Computed values

When ordered Ga0.5Al0.5P (No. 115) (-1.5% [100] uniaxial strain) is calculated with DFT-PBEsol, the length of lattice vector c is 5.489 Å, the density is 3.272 g/cc, the mean NN distance is 2.351 Å, the shortest Al nearest-neighbour distance is 2.354 Å, the longest Al bond length in the first coordination shell is 2.363 Å and the average lateral strain is 0.367 %.

We ran DFT-PBEsol on SrCu2 (No. 191) (remark: doubtful) and found that its length of lattice vector c is 4.140 Å.

We ran hybrid DFT (HSE06) on CuGa2AsS2 (No. 119) (+1% [100] uniaxial strain) and found that its length of lattice vector c is 16.27 Å, its density is 4.647 g/cc, its mean NN distance is 2.351 Å, its shortest S nearest-neighbour distance is 2.334 Å, its longest S bond length in the first coordination shell is 2.348 Å and its average lateral strain is -0.270 %.

When PtAu3 (No. 12) (+2.4% equibiaxial strain in (001)) is calculated with DFT (r2SCAN) (remark: doubtful), the length of lattice vector c is 4.803 Å.

When K2NiF4-type Ba2ZrO4 (-1% [100] uniaxial strain) is calculated with DFT (r2SCAN), the length of lattice vector c is 13.51 Å, the density is 6.050 g/cc, the mean NN distance is 2.254 Å, the longest Ba bond length in the first coordination shell is 2.958 Å and the average lateral strain is 0.232 %. Measurements on unstrained Ba2ZrO4 (I4/mmm) find a = 4.205, c = 13.587 Å (diffraction).

When VNbWC3 (No. 107) (+1% [100] uniaxial strain) is calculated with DFT (r2SCAN), the length of lattice vector c is 13.04 Å, the density is 9.727 g/cc, the mean NN distance is 2.098 Å, the shortest Nb nearest-neighbour distance is 2.103 Å, the longest Nb bond length in the first coordination shell is 2.306 Å and the average lateral strain is -0.271 %.

When SnO (stannous oxide) (No. 31) (-1% equibiaxial strain in (001)) is calculated with r²SCAN+rVV10 (remark: doubtful), the length of lattice vector c is 4.067 Å.

When HgAsP (No. 160) is calculated with DFT-PBEsol (remark: doubtful), the length of lattice vector c is 21.49 Å.

We ran DFT (r2SCAN) on Ag5Sn (No. 155) (+3.6% equibiaxial strain in (10-10)) and found that its length of lattice vector c is 14.99 Å, its density is 9.629 g/cc, its mean NN distance is 2.852 Å, its shortest Ag nearest-neighbour distance is 2.847 Å, its longest Ag bond length in the first coordination shell is 3.052 Å and its ε⊥ (normal to the (10-10) plane) is -3.343 %.

We ran r²SCAN+D3(BJ) on K2ThBr6 (No. 162) (-2% [11-20] uniaxial strain) and found that its length of lattice vector c is 6.409 Å, its density is 3.688 g/cc, its mean NN distance is 2.940 Å, its shortest K nearest-neighbour distance is 3.252 Å, its longest K bond length in the first coordination shell is 3.272 Å and its average lateral strain is 0.648 %.

We ran DFT (r2SCAN) on Ruddlesden-Popper K3Zn2F7 (+2.4% equibiaxial strain in (100)) and found that its length of lattice vector c is 21.59 Å, its density is 3.542 g/cc, its mean NN distance is 2.214 Å, its shortest Zn nearest-neighbour distance is 1.995 Å, its longest Zn bond length in the first coordination shell is 2.074 Å and its ε⊥ (normal to the (100) plane) is -1.473 %. Experiment gives unstrained K3Zn2F7 (I4/mmm) a = 4.06, c = 21.171 Å (diffraction).

When ZrTiAg (No. 107) (+1% [100] uniaxial strain) is calculated with DFT (r2SCAN), the length of lattice vector c is 11.70 Å, the density is 7.115 g/cc, the mean NN distance is 2.869 Å, the shortest Ti nearest-neighbour distance is 2.824 Å, the longest Ti bond length in the first coordination shell is 3.155 Å and the average lateral strain is -0.336 %.

When Fr2RbH3 (No. 139) (-3% equibiaxial strain in (100)) is calculated with DFT (r2SCAN), the length of lattice vector c is 18.43 Å, the density is 4.809 g/cc, the mean NN distance is 2.995 Å, the shortest Rb nearest-neighbour distance is 2.902 Å, the longest Rb bond length in the first coordination shell is 3.166 Å and the ε⊥ (normal to the (100) plane) is 1.844 %.

When Cs2ZrBr5I (I4mm) (-0.8% biaxial strain in the (100) plane) is calculated with DFT (r2SCAN), the length of lattice vector c is 11.06 Å, the density is 4.255 g/cc, the mean NN distance is 2.948 Å, the shortest I nearest-neighbour distance is 2.890 Å, the longest I bond length in the first coordination shell is 2.890 Å and the ε⊥ (normal to the (100) plane) is 0.574 %.

When ZrO2 (zirconium oxide) (No. 137) is calculated with DFT (r2SCAN) (remark: doubtful: two programs disagree under PBEsol), the length of lattice vector c is 5.228 Å. Measurements on it find a = 3.607, c = 5.176 Å (tetragonal, powder, XRD).

When gamma-molybdenum monocarbide (+3% equibiaxial strain in (10-10)) is calculated with DFT (r2SCAN), the length of lattice vector c is 2.902 Å, the density is 8.315 g/cc, the mean NN distance is 2.208 Å, the shortest Mo nearest-neighbour distance is 2.208 Å, the longest Mo bond length in the first coordination shell is 2.240 Å and the ε⊥ (normal to the (10-10) plane) is -1.734 %. In the lab, unstrained MoC (WC type, P-6m2) shows a density of 8.774 g/cm³ (298 K, theoretical, from lattice constants). In the lab, unstrained MoC (γ, P-6m2) shows a = 2.898, c = 2.809 Å (x-ray diffraction).